Simulation summary

dilead trioxide (R3̄) by B3LYP+SOC -> theoretical energy band gap 2.32 eV
Sr₂Ca₄TeSe₅ (C2), +1.12% [100]/[010] shear strain by LDA -> theoretical energy band gap 1.78 eV
In5NP2As2 (R3m), at 2 GPa by HSEsol -> theoretical energy band gap 0.00 eV
La₂ScSn₂ (Immm) by HSE06 -> theoretical energy band gap 0.00 eV
RuIn₃ (P4₂/mnm) by HSE06 -> theoretical energy band gap 0.59 eV
VCo₃Ga₄ (P4/mmm) by HISS -> theoretical energy band gap 0.00 eV
Hg₂V₂O₇ (C2/m) by optB88-vdW -> theoretical energy band gap 1.85 eV
Cr₅MoSi₂ (P4̄m2) by HSE06 -> theoretical energy band gap 0.00 eV
AuIrSe₂ (R3̄m) by r2SCAN -> theoretical energy band gap 0.83 eV
BaTaO₃ (P4/mmm) by N12 -> theoretical energy band gap 0.00 eV
TaMoCo₄ (F4̄3m), keeping the HfMoCo₄ lattice by HSE06 -> theoretical energy band gap 0.00 eV
LaZn5P (P4/mmm) by HSE06 -> theoretical energy band gap 0.00 eV
La₄Ga₂O (I4/mmm) by HSE03 -> theoretical energy band gap 0.00 eV
VWRhPt (Pmmm), +3% [100]/[001] shear strain by HSE06 -> theoretical energy band gap 0.00 eV
Ta₂NbWC₂ (P3m1) by r2SCAN -> theoretical energy band gap 0.00 eV
Cs₂RbInF₆ (R3̄) by PBEsol -> theoretical energy band gap 5.53 eV
Mg2Al2S2Se3 (P-3m1) by HSE06+D3 -> theoretical energy band gap 2.44 eV
Ba2CdTe2F2 (P-4m2), on the lattice of Ba2ZnTe2F2 by HSE06 -> theoretical energy band gap 2.71 eV
Al₂PSb (Pmn2₁), keeping the Ga₂PSb lattice by HSE06 -> theoretical energy band gap 1.12 eV
scheelite lutetium orthoniobate by HSE12s -> theoretical energy band gap 5.63 eV
WZrTa₂Ge₂ (I4mm), keeping the HfZrTa₂Ge₂ lattice by HSE12s -> theoretical energy band gap 0.00 eV
Na2ScSbTe4 (P2/m) by HSE06 -> theoretical energy band gap 1.44 eV
BaMgCd (P-6m2) by r2SCAN -> theoretical energy band gap 0.00 eV
SnPb4Se2Te3 (R3m) by TASK -> theoretical energy band gap 0.97 eV
KP₃ (I4/mcm) by r2SCAN0 -> theoretical energy band gap 2.13 eV
magnesium zirconium trioxide (R3̄c) by evGW@r2SCAN -> theoretical energy band gap 6.59 eV
YHfRu2 (P4/mmm) by HSEsol -> theoretical energy band gap 0.00 eV
ZnCd2Se3 (P3m1), -2% uniaxial strain along [0001] by RS-DDH -> theoretical energy band gap 1.70 eV; vs experiment: unstrained ZnCd2Se3 (alloy, P63mc): band gap = 1.99 eV (295 K, photoluminescence)
CsLi2Sb (Pmmn) by LDA -> theoretical energy band gap 0.88 eV
CuGaGe₂O₆ (R3) by PBEsol -> theoretical energy band gap 0.00 eV
Yb₆LuScO₂ (Fm3̄m) by HSEsol -> theoretical energy band gap 0.00 eV
CsRbH₂I₄ (I422) by TPSSh -> theoretical energy band gap 4.70 eV